Calculated properties

Ge4SSe3 (space group Pm), -2% uniaxial strain along [010] by PBE0 -> calculated band-gap energy 2.1 eV [experiment: GeS0.25Se0.75 (alloy, Pnma): band gap 1.27 eV (nanostructure, diffuse reflectance)]
Nb3Cu (space group Pm-3n) by r²SCAN-L -> calculated band-gap energy 0.0 eV